VMnP$_{2}$S$_{6}$ (C2) / r2SCAN+rVV10 / largest local spin magnetic moment μ$_{spin}$ 4.295 μB
CsRb$_{2}$MnF$_{5}$ (P4/mbm) / PBE+U / largest local spin magnetic moment μ$_{spin}$ 4.610 μB
CsMnCl$_{3}$ (R-3m), +3% uniaxial strain along [1-100] / PBE (remark: not the ground state) / largest local spin magnetic moment μ$_{spin}$ 4.826 μB
MnTiO$_{3}$ (R3c), at 2 GPa / PBEsol / largest local spin magnetic moment μ$_{spin}$ 4.126 μB; vs experiment: MnTiO3 (R3c) at ambient pressure: ordered moment = 3.9 μB (for Mn, at 2 K, by neutron diffraction)
CsMoF$_{3}$ (Pm-3m) / PBEsol (remark: doubtful) / largest local spin magnetic moment μ$_{spin}$ 2.332 μB
MgNiS2 (Fd-3m), on the lattice of MnNiS2 / rVV10 (remark: doubtful) / largest local spin magnetic moment μ$_{spin}$ 0.723 μB
CsVBr$_{3}$ (P6$_{3}$/mmc), +3% biaxial strain in the (0001) plane / PBEsol / largest local spin magnetic moment μ$_{spin}$ 2.485 μB / elastic strain energy 4.992 meV per atom / average in-plane normal stress (+ tensile, − compressive) 0.845 GPa; vs experiment: unstrained CsVBr3 (CsNiCl3 type, P63/mmc): ordered moment = 1.87 μB (for V, neutron diffraction)
Ir$_{2}$CoAl$_{3}$ (C2/m), +1.2% uniaxial strain along [010] / PBEsol / largest local spin magnetic moment μ$_{spin}$ 0.120 μB / elastic strain energy 1.640 meV per atom / tension-positive uniaxial stress 3.417 GPa